Computed values

1. AsBePSn [Cc, no. 9]: r2SCAN meta-GGA bulk modulus K 73 GPa
2. ilmenite-type CaPbO3 [R-3]: r2SCAN meta-GGA bulk modulus K 117 GPa
3. Y2ZnSe4 [R-3m]: r2SCAN meta-GGA bulk modulus K 59 GPa
4. As3InO9 [R-3m, no. 166]: r²SCAN+rVV10 bulk modulus K 153 GPa
5. Al6GeMgP8 [Pm, no. 6]: r2SCAN meta-GGA bulk modulus K 85 GPa
6. lithium perrhenate (LiReO4) [I4_1cd, no. 110]: r2SCAN meta-GGA bulk modulus K 30 GPa
7. Gd2MgO6Si [P2_1/c, no. 14]: r2SCAN meta-GGA bulk modulus K 183 GPa
8. Bi2ClO4Y [P4/mmm, no. 123]: r²SCAN+U bulk modulus K 77 GPa
9. Mn3Ni3O16V4 [C2, no. 5]: r²SCAN+U bulk modulus K 126 GPa
10. otavite (CdCO3) [R-3c]: r2SCAN meta-GGA bulk modulus K 107 GPa; vs observed: bulk modulus 98 GPa (powder, 295 K, X-ray P-V data to 7.3 GPa)
11. F5H5Hg4O4 [P2_1, no. 4]: r²SCAN+rVV10 bulk modulus K 31 GPa
12. Al2MgPt2 [I4/mmm, no. 139]: DFT (PBEsol) bulk modulus K 124 GPa
13. Pt3Sn [I4/mmm]: r2SCAN meta-GGA bulk modulus K 219 GPa
14. As2Ge3Sr16Te7 [P1, no. 1]: r²SCAN+rVV10 bulk modulus K 35 GPa
15. Au2Cd [Cmcm, no. 63]: r2SCAN meta-GGA bulk modulus K 119 GPa
16. TlB3O5 [C2/c]: r2SCAN meta-GGA bulk modulus K 69 GPa
17. Ba2BeN2O2Si [Pmna, no. 53]: r²SCAN+rVV10 bulk modulus K 109 GPa
18. Na5WSbSe8 [C2]: r2SCAN meta-GGA bulk modulus K 15 GPa
19. MoSbSi [P4/nmm, no. 129]: r2SCAN meta-GGA bulk modulus K 138 GPa
20. Ni5SiSn [P4/mmm, no. 123]: r2SCAN meta-GGA bulk modulus K 188 GPa
21. CaKO8P2Y [P6_4, no. 172]: r2SCAN meta-GGA bulk modulus K 101 GPa
22. BaLa2O4 [P2_1/m, no. 11]: r2SCAN meta-GGA bulk modulus K 58 GPa
23. BaO6Pt3 [Cmmm, no. 65]: r2SCAN meta-GGA bulk modulus K 188 GPa
24. Fe3Si2V3 [R-3m, no. 166]: r2SCAN meta-GGA bulk modulus K 175 GPa